DFT results

When WIr2Co (space group Amm2) is calculated with r2SCAN, the average volume per atom is 13.8 Å^3/atom.
We ran PBEsol on In2AlSb3 (space group Imm2) (remark: doubtful: the gap is so narrow that the bands may be inverted) and found that its electron effective mass is 0.02 m0.
We ran r2SCAN on V6MnCo (space group Cmmm) and found that its longest V–neighbour distance in the first coordination sphere is 2.963 Å.
We ran HSE06 on MnSnF6 (space group P-1) and found that its E_f is -2.75 eV atom⁻¹.
We ran r2SCAN+D3(BJ) on Ga2S2Te (space group R-3m) and found that its average volume per atom is 21.4 Å^3/atom.
We ran RS-DDH on CH7F5N6O2S (space group P-1) and found that its computed band gap is 7.44 eV.
When Au2In4Pb (space group I4mm) is calculated with OFR2, the N(E) within ~0.2 eV of EF is 0.461 states/eV per atom.
When Mn (I-43m) at ambient pressure is measured, the volume is 12.20 Å³/atom (diffraction). When Mn (space group Im-3m) (at 10 GPa) is calculated with MEAM (force field), the average volume per atom is 11.7 Å^3/atom.
Experiment gives Sn2S3 (Pnma) a band gap of 1.09 eV. When Sn2S3 (ditin trisulfide) (space group R-3) is calculated with OFR2, the computed band gap is 0.64 eV.
We ran PBEsol on Cs2ZnI4 (dicesium zinc tetraiodide) (space group P21/m) and found that its E_f is -1.35 eV atom⁻¹.
When RhCo3Ni2 (space group Amm2) is calculated with r2SCAN, the average volume per atom is 11.3 Å^3/atom.
When PdNiCuSn (space group Pmmm) is calculated with r2SCAN, the cell parameter a is 3.764 Å, the b-axis length is 3.777 Å, the cell length c is 3.989 Å, the calculated density is 10.17 g/cc and the mean NN distance is 2.666 Å.
We ran MACE-MPA-0 (machine-learned potential) on Co2NiPtAl4 (space group Pmm2) and found that its E_f is -0.68 eV atom⁻¹.
We ran vdW-DF3-opt1 on Ti4RuFe3 (space group I4/mmm) ((001)-plane biaxial strain: -2.25%) and found that its average volume per atom is 12.5 Å^3/atom.
When Hf5Al3 (space group I4/mcm) is calculated with PET-OMat-S (machine-learned potential), the K0 is 113 GPa.
When C2H6Cl5TaTe (space group Cmc21) is calculated with HSE06+D3(BJ) (remark: doubtful), the electron effective mass is 4.74 m0.